Simulation summary

CaIn2Te4 (space group Cccm) | DFT (PBEsol) | calculated minimum direct band gap: 1.101 eV
Ge3S6Se2Si (space group P1) | HSE06+D3(BJ) | calculated E_g: 2.70 eV
CsI3Tl2 (space group P-3m1) | DFT (PBEsol) | effective mass of electrons: 0.38 m₀
SiGe4C (space group I-4m2), at 3 GPa | PBEsol+D3 | average volume per atom: 17.8 Å^3/atom
AuBaGe2Si (space group I4mm) | MACE-MPA-0 (machine-learned potential) | average volume per atom: 22.8 Å^3/atom
Ag4BNi2Ti2 (space group I4/mmm) | r²SCAN+rVV10 | formation energy per atom: 0.27 eV per atom
Ir3Rh3Ta2VZn3 (space group Imm2) | r²SCAN+D3(BJ) | DOS near E_F (about ±0.4 eV): 0.353 states/eV per atom
CoPdNi4 (space group Cmmm) | r²SCAN+rVV10 (remark: doubtful: it includes the strain energy of another functional's geometry) | formation energy per atom: 0.04 eV per atom
Cs4H4S3Te (space group Cm) | PBE0 | calculated E_g: 3.02 eV
Ca3BiBrCl2 (space group P4/mmm) | PET-OMAD-S (machine-learned potential) | lowest optical-branch frequency at the BZ center (negative for an imaginary mode): -36.34 cm-1
LaPd5Al2 (space group I4/mmm) | optB88-vdW (remark: doubtful: it includes the strain energy of another functional's geometry) | formation energy per atom: -0.88 eV per atom
Ga2S3 (space group Pbcn) | hybrid DFT (HSE06) (remark: without LO-TO splitting) | highest Γ-point phonon frequency: 403 cm-1 [lab value: Ga2S3 (Cc): highest zone-centre phonon 411 cm⁻¹ (powder, infrared spectroscopy)]
Cd2Mg2SSe3 (space group P3m1), +1% isotropic strain within the (11-20) plane | PET-MAD-S 1.6+D3(BJ) (machine-learned potential) | strain energy: 1.325 meV per atom | average in-plane normal stress (+ tensile, − compressive): 0.776 GPa
Al4As3Sb (space group P-43m) | LC-ωPBE | calculated E_g: 5.47 eV
Al5GaTe6 (space group Cm) | r²SCAN+rVV10 (remark: doubtful: it includes the strain energy of another functional's geometry) | formation energy per atom: -0.44 eV per atom
BiBrO2Sn (space group I4mm) | DFT-LDA | hole effective mass (harmonic mean over directions): 0.937 m₀